DFT results

In the lab, Ir (Fm-3m) at ambient pressure shows a volume of 14.15 Å³/atom (diffraction). According to MEAM (force field), fcc Ir (space group Fm-3m) (at 20 GPa) has a cell volume per atom of 13.5 Å³/atom.
According to PET-OMat-S (machine-learned potential), the mercury manganese telluride HgMn₃Te₄ (space group #164) has a cell volume per atom of 26.9 Å³/atom.